Crystal	Symmetry	Theory	V/N [Å³/atom]	expt.
tetragonal O4PbZr	#88	r2SCAN meta-GGA	12	-
rhombohedral HgMgO2	#166	r2SCAN+rVV10	12	-
triclinic In2O7V2	#2	r2SCAN+U	13	-
tetragonal AgFe	#123	r2SCAN meta-GGA	15	-
triclinic AuMg4O16Ti5	#1	r2SCAN meta-GGA	11	-
tetragonal Br23ClH32N8Te4	#99	HSE06+D3	17	-
orthorhombic CuIn12O28V3	#44	r2SCAN meta-GGA	12	-
monoclinic ClO3SnTb	#12	r2SCAN meta-GGA	16	-
orthorhombic La2O9Se3	#62	r2SCAN meta-GGA	15	volume 15.13 Å³/atom (300 K, diffraction)
tetragonal AlInZr	#141	r2SCAN meta-GGA	20	-
hexagonal Cu17Sc2	#194	r2SCAN meta-GGA	13	-
hexagonal GaRuU	#189	DFT (PBEsol)	17	-